{"formula": "tetragonal TaNaO3", "sg": "P4/mbm", "xc": "DFT (PBE)", "electron band mass [mₑ]": 0.43}
{"formula": "ZnHgI4", "sg": "P-4m2", "xc": "PBE+D3(BJ)", "a-axis lattice constant [Å]": 4.253, "lattice constant c [Å]": 12.52, "D_calc [g cm⁻³]": 5.672, "avg. NN distance rNN [Å]": 2.735, "min. I–1NN distance [Å]": 2.647, "largest I–ligand distance in the first coordination shell [Å]": 2.823}
{"formula": "NiCoFe2", "sg": "P4/mmm", "xc": "WC", "remark": "doubtful: it includes the strain energy of another functional's geometry", "enthalpy of formation [eV per atom]": 0.04}
{"formula": "thortveitite (Sc2Si2O7)", "xc": "r2SCAN meta-GGA", "volume per atom [A^3/atom]": 11.6, "measured": "volume = 11.47 Å³/atom (diffraction)"}
{"formula": "GaInSc2O6", "sg": "R32", "case": "R32 atomic arrangement with 100% mixed pairs", "xc": "SevenNet-0 (machine-learned potential)", "volume per atom [A^3/atom]": 11.8}
{"formula": "ZnS", "sg": "P3m1", "case": "ε_biax = -1.2% in the (0001) plane", "xc": "Stillinger-Weber (force field)", "volume per atom [A^3/atom]": 19.6, "measured": "unstrained ZnS (8-layer polytype, P63mc): volume = 19.71 Å³/atom (diffraction)"}
{"formula": "MoWSe2Te2", "sg": "P-6m2", "case": "+1.5% biaxial strain in (0001), no Poisson relaxation", "xc": "PBE+D3(BJ)", "remark": "doubtful", "directionally averaged hole effective mass (harmonic mean) [mₑ]": 0.583}
{"formula": "AlInCu2O4", "sg": "C2/m", "xc": "HSE06 hybrid DFT", "calculated energy band gap [eV]": 2.46}